Simulation summary

Within DFT (r2SCAN), HfTa2Nb4N7 in C2/m is found to have a density of states within about 0.4 eV of the Fermi level of 0.310 states/eV per atom.
Within AM05, HfZr2NbO8 in P-4m2 (biaxial ε∥ = -3%, (110) plane) (remark: doubtful) is found to have a density of states within about 0.4 eV of the Fermi level of 0.245 states/eV per atom.
CoCrO4 (cobalt chromate) in Cmcm (biaxial ε∥ = +0.8%, (010) plane) was studied in DFT-PBE (remark: doubtful), where its density of states within about 0.4 eV of the Fermi level equals 0.545 states/eV per atom and its spin polarisation near the Fermi level equals -86.52 %.
MnFe2Pt3Ni6 in Pmm2 was studied in DFT (r2SCAN), where its density of states within about 0.4 eV of the Fermi level equals 0.514 states/eV per atom, its spin polarisation near the Fermi level equals -39.90 % and its largest spin moment on one atom equals 3.792 μB.
HfZrTi4N6 in C2/m (+1.6% uniaxial strain parallel to [001]) was studied in DFT-PBEsol, where its density of states within about 0.4 eV of the Fermi level equals 0.373 states/eV per atom, its energy relative to the unstrained cell equals 3.296 meV/atom and its uniaxial stress, positive in tension equals 6.443 GPa.
Within DFT-PBE, Zr4CoNi3Si4 in Pm (same cell size and shape as Ti4CoNi3Si4) is found to have a density of states within about 0.4 eV of the Fermi level of 0.514 states/eV per atom.
ordered ZrSe0.25Te1.75 in P3m1 (same cell size and shape as Mo4SeTe7) was studied in rVV10, where its density of states within about 0.4 eV of the Fermi level equals 0.893 states/eV per atom, its elastic constant C11 equals -32.96 GPa, its elastic constant C12 equals 106.6 GPa, its elastic constant C13 equals 55.71 GPa, its elastic constant C33 equals 101.1 GPa and its elastic constant C44 equals 11.28 GPa.
Sb in Cmce (at 2 GPa) was studied in DFT-PBE, where its density of states within about 0.4 eV of the Fermi level equals 0.337 states/eV per atom.
Within DFT (LDA), Pb6C5 in C2/m is found to have a density of states within about 0.4 eV of the Fermi level of 0.442 states/eV per atom.
Within DFT-PBEsol, ordered PbGe2.5Si2.5 in P3m1 is found to have a density of states within about 0.4 eV of the Fermi level of 0.124 states/eV per atom.
ordered W0.5Mo0.5O2 in P-421m (same cell size and shape as WHfO4) was studied in rVV10+U, where its density of states within about 0.4 eV of the Fermi level equals 0.328 states/eV per atom, its spin polarisation near the Fermi level equals -54.13 % and its largest spin moment on one atom equals 2.211 μB.
NbVN2 in P-6 ((0001) biaxial strain, ε∥ = +3%, ε⊥ = 0) was studied in DFT (r2SCAN), where its density of states within about 0.4 eV of the Fermi level equals 0.171 states/eV per atom, its energy relative to the unstrained cell equals 41.14 meV/atom and its mean in-plane stress, positive in tension equals 21.30 GPa.
Within r2SCAN+rVV10, FeCr2O4 (iron chromite) in Fd-3m (remark: doubtful) is found to have a density of states within about 0.4 eV of the Fermi level of 0.385 states/eV per atom and a spin polarisation near the Fermi level of 98.59 %.
ordered MoReS2.5Se1.5 in Pm (-0.8% uniaxial strain parallel to [010]) was studied in DFT (LDA), where its density of states within about 0.4 eV of the Fermi level equals 0.407 states/eV per atom.
ordered Ni2Ge0.5Si0.5 in P-6 was studied in DFT-PBEsol, where its density of states within about 0.4 eV of the Fermi level equals 0.408 states/eV per atom.
Within DFT-PBE, cubic sodium tungsten bronze Na3W4O12 in Im-3m is found to have a density of states within about 0.4 eV of the Fermi level of 0.173 states/eV per atom.
Measurements on unstrained YMn6Sn6 (P6/mmm) find an ordered moment of 2.15 μB (powder, for Mn, 2 K, neutron diffraction). Within WC, YMn6Sn6 (Y166) in P6/mmm (+1.2% uniaxial strain parallel to [0001]) is found to have a density of states within about 0.4 eV of the Fermi level of 0.601 states/eV per atom, a spin polarisation near the Fermi level of -16.66 % and a largest spin moment on one atom of 2.392 μB.
Within r2SCAN+D3(BJ), MoReS4 in C2/m (-1% uniaxial strain along [001]) is found to have a density of states within about 0.4 eV of the Fermi level of 0.414 states/eV per atom, an energy relative to the unstrained cell of 0.828 meV/atom and a uniaxial stress, positive in tension of -1.502 GPa.
Ba3Sn2Te7 in I4/mmm (2 GPa) was studied in DFT-PBEsol (remark: doubtful), where its density of states within about 0.4 eV of the Fermi level equals 0.328 states/eV per atom.
Within DFT-PBEsol, CoGe3 in P42/mnm is found to have a density of states within about 0.4 eV of the Fermi level of 0.526 states/eV per atom.
As measured, PtFe (P4/mmm) has an ordered moment of 2.8 μB (for Fe, by neutron diffraction, on a bulk sample). Within TPSS, fct PtFe is found to have a density of states within about 0.4 eV of the Fermi level of 0.920 states/eV per atom and a largest spin moment on one atom of 2.963 μB.
HfTi2VO8 in P2 was studied in DFT-PBE (remark: doubtful), where its density of states within about 0.4 eV of the Fermi level equals 0.251 states/eV per atom and its spin polarisation near the Fermi level equals 93.46 %.
Within DFT-PBE, Co3Ni5Si8 in Pm (under uniaxial strain of +2% in the [001] direction, other dimensions fixed) is found to have a density of states within about 0.4 eV of the Fermi level of 0.348 states/eV per atom, an energy relative to the unstrained cell of 3.850 meV/atom and a uniaxial stress, positive in tension of 5.178 GPa.
Within DFT-PBEsol, Au7Ag3Sn2Bi3 in P3m1 (4.5 GPa) is found to have a density of states within about 0.4 eV of the Fermi level of 0.345 states/eV per atom.